Calculated properties

Q: What does SevenNet-0 (machine-learned potential) give for Ga4AlPN4 (space group Imm2)?
A: The mean atomic volume is 13.3 Å³ per atom.

In experiments on PtSn (P63/mmc), the formation enthalpy is -117.2 kJ/mol (298 K, direct calorimetry).
Q: What does PBEsol give for hexagonal PtSn?
A: The E_form is -0.60 eV atom⁻¹.